Computed values

crystal & symmetry & case & experiment & method & remark & result \\
\hline
NaLiAgBi & F-43m & - & - & PBEsol & - & calculated band gap 0.00 eV \\
ScAl$_2$CNO & R$\bar{3}$m & +3% uniaxial strain parallel to [11$\bar{2}$0] & - & SevenNet-l3i5+D3(BJ) (machine-learned potential) & without LO-TO splitting & top optical phonon 733 cm⁻¹ \\
InTeS & Cmcm & P = 4.5 GPa & - & PBEsol & - & volume 23.6 Å³ per atom \\
Al$_2$CN$_2$O$_2$ & P6$_3$/mmc & - & - & WC & doubtful: it includes the strain energy of another functional's geometry & energy of formation -1.57 eV per atom \\
In$_3$Al$_2$P$_2$Sb$_3$ & R3m & - & - & PET-OMAD-S (machine-learned potential) & - & elastic constant C44 19.71 GPa; Poisson's ratio (Hill average) 0.313; Vickers hardness (empirical estimate) 3.340 GPa; longitudinal speed of sound in a polycrystal 4.109 km/s; transverse speed of sound in a polycrystal 2.143 km/s; elastic Debye temperature 233.8 K \\
AlTlP$_2$ & I$\bar{4}$2d & - & - & HSE03 & - & calculated smallest direct gap 1.546 eV \\
Ga2AlBSb4 & P3m1 & +2% biaxial strain in the (0001) plane & - & r2SCAN+SOC & - & volume 27.2 Å³ per atom \\
TaHf$_2$W$_3$ & P4/mmm & in the TaNb$_2$W$_3$ lattice & - & HSE06 & without LO-TO splitting & top optical phonon 188 cm⁻¹ \\
orthorhombic CuGeO$_3$ & Pmma & - & - & PBEsol+DMFT & not the ground state & largest lasting moment of a d shell in the paramagnet 0.861 μB; largest instantaneous moment of a d shell 0.940 μB \\
Zr$_2$ReRh & P4/mmm & - & - & r2SCAN & - & lowest optical phonon at the zone centre (negative if imaginary) 119.5 cm⁻¹ \\
Rb2TlPO4 & Imm2 & - & - & r2SCAN+D3(BJ)-ATM & - & lowest optical phonon at the zone centre (negative if imaginary) 29.73 cm⁻¹; mean electronic relative permittivity 3.045; long-wavelength refractive index (mean over directions) 1.745 \\
CaWO$_4$ & I4$_1$/a & +2% uniaxial strain parallel to [001] & unstrained CaWO4 (I41/a): volume = 13.02 Å³/atom (298 K, diffraction) & AM05 & - & volume 13.2 Å³ per atom \\
Mg4Pt2InAl & P-6m2 & - & - & PBEsol & - & volume 18.5 Å³ per atom \\
Sn2HfGeP4 & Cm & - & - & PBEsol & - & hole mass (harmonic mean over directions) 0.600 m_e \\
MgSc$_2$Co$_2$ & Immm & P = 1.5 GPa & - & LDA & - & density of states within about 0.2 eV of the Fermi level 0.697 states/eV per atom \\
Mg$_3$BeN$_2$O & P4/mmm & - & - & SCAN & doubtful & hole mass (harmonic mean over directions) 1.195 m_e \\
In$_3$GaB$_2$P$_6$ & P3m1 & - & - & LDA & doubtful: it includes the strain energy of another functional's geometry & energy of formation 0.02 eV per atom \\
MgTe & F$\bar{4}$3m & +2.4% uniaxial strain parallel to [001] & unstrained MgTe (phase not stated): zone-centre TO phonon = 235 cm⁻¹ (300 K, Raman spectroscopy) & PBEsol & without LO-TO splitting & top optical phonon 241 cm⁻¹ \\
HgCd$_3$S$_2$Se$_2$ & R3m & - & - & OFR2 & doubtful: the gap is so narrow that the bands may be inverted & hole mass (harmonic mean over directions) 0.114 m_e \\
FeCd$_3$Se$_4$ & P$\bar{4}$2m & - & - & HLE17 & - & net moment 0.00 μB per atom \\
MgPd2 & Fd-3m & - & - & optB86b-vdW & doubtful & density of states within about 0.2 eV of the Fermi level 0.580 states/eV per atom \\
GdSeF & P4/nmm & on the lattice of GdSF & - & r2SCAN & - & largest spin moment on one atom 6.958 μB \\
MnOsAl & P4/nmm & - & - & MACE-MPA-0 (machine-learned potential) & - & bulk modulus 214 GPa \\
MgAu$_2$GeO$_4$ & I$\bar{4}$ & - & - & MACE-MPA-0 (machine-learned potential) & - & volume 14.5 Å³ per atom \\